We ran hybrid DFT (HSE06) on ordered Rb0.5K0.5O [C2/c] (uniaxial strain ∥ [001]: +0.75%) and found that its calculated electronic band gap is 3.7 eV.
We ran hybrid DFT (HSE06) on AgAcPH [P4/nmm] (applied [100]–[001] shear of +3.6%) and found that its calculated electronic band gap is 0.5 eV.
We ran DD-r²SCANH on Mg2ZnO3 [Cc] (+1.2% biaxial strain in the (001) plane) and found that its calculated electronic band gap is 5.7 eV.
We ran DFT (r2SCAN) on ordered Hf0.5Ti1.5SiC3 [P3m1] (-1.5% isotropic strain within the (0001) plane) and found that its calculated electronic band gap is 0.9 eV.
When Mg3ZnCd [Cm] is calculated with HSEsol, the calculated electronic band gap is 0.0 eV.
We ran DD-r²SCANH on defect chalcopyrite CdIn2Te4 [I-4] (at 2 GPa) and found that its calculated electronic band gap is 1.9 eV. Measurements on CdIn2Te4 (I-4) at ambient pressure find a band gap of 1.15 eV (indirect).
We ran DFT (r2SCAN) on La2RuP [Amm2] and found that its calculated electronic band gap is 0.0 eV.
We ran vdW-DF on BaLiCuSi [R3m] (using the BaPdCuSi cell parameters) and found that its calculated electronic band gap is 0.0 eV.
When YbNi4Cd [F-43m] (-3% equibiaxial strain in (111), other strain components zero) is calculated with hybrid DFT (HSE06), the calculated electronic band gap is 0.0 eV.
We ran BEEF-vdW on Ba3SiO [Imma] (P = 4.5 GPa) (remark: doubtful: the gap is so narrow that the bands may be crossed or inverted) and found that its calculated electronic band gap is 0.0 eV. Experiment gives Ba3SiO (orthorhombic inverse perovskite, Pnma) at ambient pressure a band gap of 0.62 eV (ceramic, 300 K, diffuse reflectance).
We ran r²SCAN+D3(BJ) on TeSe3O8 [Ama2] and found that its calculated electronic band gap is 3.6 eV.
When ordered YPdCd0.5Hg0.5Ge2 [C222] is calculated with DFT (PBEsol), the calculated electronic band gap is 0.0 eV.
When W8NbMo [P-1] (-3% biaxial strain in the (001) plane) is calculated with hybrid DFT (HSE06), the calculated electronic band gap is 0.0 eV.
When Ti6Hf2NbIn3 [Cmmm] is calculated with r²SCAN+D3(BJ), the calculated electronic band gap is 0.0 eV.
We ran hybrid DFT (HSE06) on BAlAs2 [Pmm2] (+1.5% isotropic strain within the (001) plane) and found that its calculated electronic band gap is 0.8 eV.
When CsRbCaI4 [I4mm] is calculated with HLE17, the calculated electronic band gap is 4.1 eV.
When YCu2Zn3 [P6/mmm] is calculated with HISS, the calculated electronic band gap is 0.0 eV.
We ran HISS on CGe [C2/m] and found that its calculated electronic band gap is 1.0 eV.
We ran DFT (PBEsol) on CsRb2NbSe3Te [Cm] (+1% uniaxial strain along [010]) and found that its calculated electronic band gap is 1.8 eV.
We ran TPSSh on Ga2B2As2PSb [P2] and found that its calculated electronic band gap is 0.4 eV.
When Pt3Cd [P-6m2] is calculated with WC, the calculated electronic band gap is 0.0 eV.
When LiBaSb [P-6m2] (using the LiBaAs cell parameters) is calculated with rev-vdW-DF2, the calculated electronic band gap is 0.4 eV.
We ran GFN1-xTB (tight binding) on ordered W0.5Mo0.5S1.5Se0.5 [P3m1] (remark: doubtful: it relaxed to a cell whose proportions differ from the given one's by over 8%) and found that its calculated electronic band gap is 0.7 eV.
We ran DFT (PBEsol) on Ca2SeH2 [I4/mmm] and found that its calculated electronic band gap is 1.9 eV.